DFT results

With PET-MAD-S 1.6 (machine-learned potential), we obtain for In3Al2P3As2 (space group No. 44) (biaxially strained by +1% in the (001) plane) an average volume per atom of 25 Å3/atom.
With SCAN, we obtain for Zr2Te (space group No. 194) an average volume per atom of 24 Å3/atom.
Calculations on ordered Ta0.5Nb0.5Au4 (space group No. 65) with DFT (PBEsol) (remark: doubtful: it relaxed to a cell whose proportions differ from the given one's by over 8%) yield an average volume per atom of 17 Å3/atom.
Calculations on SnZrSi2O7 (space group No. 5) with hybrid DFT (HSE06) yield an average volume per atom of 13 Å3/atom.
With DFT (PBEsol), we obtain for ScTaTiFe3 (space group No. 139) an average volume per atom of 14 Å3/atom.
With Stillinger-Weber (force field), we obtain for ZnCd5S4Te2 (space group No. 1) an average volume per atom of 27 Å3/atom.
With AM05, we obtain for ordered In0.5Al0.5Au (space group No. 123) an average volume per atom of 18 Å3/atom.
Calculations on TiSn (space group I4/mmm) with SevenNet-l3i5 (machine-learned potential) yield an average volume per atom of 21 Å3/atom.
Calculations on Cd4Bi (space group P-3m1) with r2SCAN+SOC yield an average volume per atom of 25 Å3/atom.
With DFT (PBEsol), we obtain for SrScAl2 (space group No. 38) an average volume per atom of 25 Å3/atom.
With HSE12s, we obtain for NbMoGe2 (space group P3m1) an average volume per atom of 16 Å3/atom.
Calculations on Na3P (space group P6/mmm) with PET-OMat-S (machine-learned potential) yield an average volume per atom of 31 Å3/atom. Measurements on Na3P (P63/mmc) find a volume of 23.32 Å³/atom (165 K, diffraction).